First-principles data

compound; space group; case; method; result; experiment
Mg3Hg2Se2Te3; Imm2, #44; -; PBEsol; calculated E_g (direct) 0.631 eV; -
arsenic monoselenide; C2/c, #15; external pressure of 3 GPa; r2SCAN+D3(BJ); calculated E_g (direct) 1.048 eV; -
GaBPAs; R3m, #160; -1.2% isotropic strain within the (0001) plane; DD-RSH-CAM; calculated E_g (direct) 2.048 eV; -
lutetium sesquisulfide; R-3m, #166; at the lattice parameters of Sc2S3; HSE06+D3; "calculated E_g (direct) 3.089 eV; median energy of optical transitions 6.915 eV"; -
BeCd5Te6; P3m1, #156; at the lattice parameters of BeZn5Te6; HSE06; calculated E_g (direct) 2.268 eV; -
C7H7N5O2S; P-1, #2; -; PBEsol+D3(BJ); calculated E_g (direct) 3.712 eV; -
LiGaSnSe4; I-4, #82; -; evGW0@PBEsol; calculated E_g (direct) 2.727 eV; -
C10H8N2; P21/c, #14; uniaxial ε_[001] = +3%, ε_⊥ = 0; rVV10; calculated E_g (direct) 3.038 eV; -
dialuminium titanium pentaoxide; Pnnm, #58; +2% isotropic strain within the (010) plane; MGGAC; calculated E_g (direct) 4.492 eV; -
MgCu2SiSSe3; Cm; +0.8% biaxial strain in the (001) plane; DD-r2SCANH; calculated E_g (direct) 2.441 eV; -
CS2; P42/mnm; -; HSE06+D3; calculated E_g (direct) 4.074 eV; -
Sr3Mg2P4; C2/m; on the lattice of Sr3Mg2As4; HSE06; calculated E_g (direct) 0.557 eV; -
BaSrCa2Bi2O; I4mm, #107; -; PBEsol; calculated E_g (direct) 0.496 eV; -
GeH4; I-43m; -; r2SCAN+D3(BJ); calculated E_g (direct) 6.902 eV; -
C6H3F3; C2/c, #15; external pressure of 3 GPa; LDA; calculated E_g (direct) 4.280 eV; -
Cu2HgSnS2Se2; C2, #5; -; HSE06; calculated E_g (direct) 0.539 eV; -
KLaO2; P63/mmc, #194; -; AM05; calculated E_g (direct) 3.918 eV; -
CsK2I3; P-3m1; -; CAM-B3LYP; calculated E_g (direct) 7.480 eV; -
WSO6; Cmmm, #65; -; PBE0@PBE; calculated E_g (direct) 3.517 eV; -
Sr5N2Se2; C2/m, #12; external pressure of 6 GPa; N12-SX; calculated E_g (direct) 2.014 eV; -
CuNbO3; P21/c, #14; -; HSE12s; "calculated E_g (direct) 2.162 eV; median energy of optical transitions 6.317 eV"; CuNbO3 (C2/m): smallest direct gap 2.09 eV (powder, diffuse reflectance)
LiTlTiF6; P312; -; DD-r2SCANH; calculated E_g (direct) 7.397 eV; -
Y3TaO7; Cmcm, #63; -; r2SCANh; calculated E_g (direct) 4.962 eV; -
CdZn6Te7; R3m, #160; -; N12-SX; calculated E_g (direct) 1.913 eV; -
InGa3Al4N8; P3m1, #156; +1.5% [0001] uniaxial strain; HSE06; "calculated E_g (direct) 2.454 eV; hole effective mass (harmonic mean over directions) 0.796 m₀; elastic strain energy 2.782 meV atom⁻¹; uniaxial normal stress (compression negative) 6.671 GPa"; -
CdZn4Se3Te2; Cm, #8; +0.8% isotropic strain within the (001) plane; HSE06; "calculated E_g (direct) 1.650 eV; elastic strain energy 0.830 meV atom⁻¹; average in-plane normal stress (+ tensile, − compressive) 0.625 GPa"; -
CdHgZn2Te4; Pm, #6; -2.4% isotropic strain within the (001) plane; HSE06; "calculated E_g (direct) 1.291 eV; hole effective mass (harmonic mean over directions) 0.234 m₀; elastic strain energy 9.455 meV atom⁻¹; average in-plane normal stress (+ tensile, − compressive) -1.885 GPa"; -
CdH12TeO9; R3; on the lattice of MgH12TeO9; HSE06; calculated E_g (direct) 5.950 eV; -
cadmium aluminum oxide; Imma, #74; +1.5% isotropic strain within the (001) plane; r2SCAN+SOC; calculated E_g (direct) 2.701 eV; -
Al8As7Sb; I-42m, #121; -; r2SCAN+rVV10; calculated E_g (direct) 1.589 eV; -
C6H2F4O2; P21/c, #14; external pressure of 3 GPa; HSE06+D3; calculated E_g (direct) 4.367 eV; -
GeAs2O7; P63/m, #176; at the lattice parameters of SiAs2O7; PBEsol; calculated E_g (direct) 2.993 eV; -